Computed values

We ran DFT-r2SCAN on rhombohedral Nb5CN4 [R-3m, #166] and found that its volume is 10.9 Å³ per atom.

When orthorhombic TiZrN [Pmn21, #31] is calculated with MACE-MPA-0 (machine-learned potential), the volume is 14.3 Å³ per atom.

We ran DFT-r2SCAN on monoclinic Hf2CN [C2/m, #12] and found that its volume is 12.0 Å³ per atom.

Measurements on unstrained WO2 (P21/c) find a volume of 11.09 Å³/atom (diffraction). When rutile WO2 (under biaxial strain of +0.8% in the (001) plane) is calculated with DFT-PBEsol, the volume is 11.1 Å³ per atom.

We ran PBE+D3(BJ) on MoReS2Se2 [P-6m2] (-1% biaxial strain in the (0001) plane) and found that its volume is 17.8 Å³ per atom.

When trigonal TaHf2S3Se3 [P3m1, #156] (under biaxial strain of -2.4% in the (0001) plane) is calculated with PBE+D3(BJ), the volume is 20.9 Å³ per atom.

When orthorhombic IF3 [Cmc21, #36] is calculated with SevenNet-l3i5+D3(BJ) (machine-learned potential), the volume is 16.3 Å³ per atom.

Experiment gives NiSi2 (Fm-3m) at ambient pressure a volume of 13.17 Å³/atom (diffraction). We ran DFT-r2SCAN on fluorite-type NiSi2 (at a pressure of 12 GPa) and found that its volume is 12.2 Å³ per atom.

We ran DFT-PBEsol on monoclinic AlGa2In2As5 [C2, #5] and found that its volume is 24.8 Å³ per atom.

When orthorhombic AlInN2 [Pna21, #33] is calculated with PET-OMat-S (machine-learned potential), the volume is 13.1 Å³ per atom.

Measurements on ThCu2 (P6/mmm) find a volume of 19.29 Å³/atom (diffraction). We ran DFT-PBEsol on ThCu2 [P6/mmm] and found that its volume is 18.6 Å³ per atom.

We ran GFN1-xTB (tight binding) on trigonal Bi3Te2Se [P3m1, #156] and found that its volume is 29.3 Å³ per atom.

When BiSbSe3 [R3m] is calculated with PET-OMat-S+D3(BJ) (machine-learned potential), the volume is 27.4 Å³ per atom.

We ran GFN1-xTB (tight binding) on monoclinic Pt3NbS6Se2 [P2/m, #10] and found that its volume is 17.1 Å³ per atom.

When HfTaSi2 [P4/mmm] is calculated with DFT-PBEsol, the volume is 17.5 Å³ per atom.

When tetragonal ZnMg2O3 [I4/mmm, #139] (under biaxial strain of -1.6% in the (001) plane) is calculated with optB88-vdW, the volume is 9.6 Å³ per atom.

When hexagonal Pt10LaNa [P6/mmm, #191] is calculated with PET-OMat-S (machine-learned potential), the volume is 18.7 Å³ per atom.

We ran PBEsol+D3 on trigonal AlGa3N4 [P3m1, #156] (uniaxial strain ε = -1.6% along [0001]) and found that its volume is 11.0 Å³ per atom.

Experiment gives Bi2Se3 (Pnma) a volume of 28.11 Å³/atom (diffraction). We ran PET-OMat-S+D3(BJ) (machine-learned potential) on orthorhombic Bi2Se3 [Pnma, #62] and found that its volume is 27.3 Å³ per atom.

When HfZrO4 [Pc] is calculated with DFT-PBEsol, the volume is 11.1 Å³ per atom.

When Mg8S4Se3Te [P3m1] is calculated with DFT-PBE, the volume is 25.7 Å³ per atom.

As measured, unstrained Ta3N5 (Cmcm) has a volume of 12.73 Å³/atom (diffraction). We ran DFT-r2SCAN on Ta3N5 [Imm2] (-1.5% biaxial strain in the (001) plane) and found that its volume is 11.3 Å³ per atom.

We ran r2SCAN+D3(BJ) on monoclinic PtTaS4 [P2/m, #10] and found that its volume is 19.9 Å³ per atom.

We ran rev-vdW-DF2 on hexagonal ReWS4 [P-6m2, #187] and found that its volume is 17.8 Å³ per atom.